Simulation summary

| Formula | Space group | Case | Method | Volume per atom [Å³/atom] | expt. |
|---|---|---|---|---|---|
| InAl3STe5 | Cm | P = 3 GPa | rVV10 | 28.2 | - |
| Pd2CoNi4 | Imm2 | - | EAM (force field) | 12.2 | - |
| TiGa3 | Pm-3m | - | PBEsol | 15.2 | TiGa3 (I4/mmm): volume 15.75 Å³/atom (diffraction) |
| Sc2FeCo3 | R-3m | (0001)-plane biaxial strain: -1.6% | MACE-MPA-0 (machine-learned potential) | 13.6 | - |
| TaTi5Fe2 | P-4m2 | - | PBEsol | 14.5 | - |
| Ga6AlAsSb6 | R3m | - | PBEsol | 27.8 | - |
| PdPb | Pnma | - | PBEsol | 20.6 | - |
| AlBN2 | P-4m2 | - | LDA | 7.9 | - |
| Pt2Pb5 | R-3m | - | PET-OMAD-S (machine-learned potential) | 26.6 | - |
| T′-La2CuO4 | I4/mmm | (100)-plane biaxial strain: -0.8% | r2SCAN | 14.2 | unstrained La2CuO4 (Cmce): volume 13.63 Å³/atom (diffraction) |
| Zr5Si4 | R-3m | (0001)-plane biaxial strain: +2.25% | r2SCAN | 20.5 | - |
| C20H18 | C2 | - | r²SCAN+D3(BJ) | 8.7 | volume 9.16 Å³/atom (130 K, diffraction) |
| Y2Ni2O7 | Fd-3m | - | r2SCAN | 10.7 | - |
| fluorite-type MgH2 | - | - | rVV10 | 8.9 | MgH2 (P42/mnm): volume 10.27 Å³/atom (diffraction) |
| CdZn7S6Se2 | P3m1 | - | r2SCAN | 21.0 | - |
| V2Nb7 | C2/m | P = 2 GPa | HSE06 | 16.7 | - |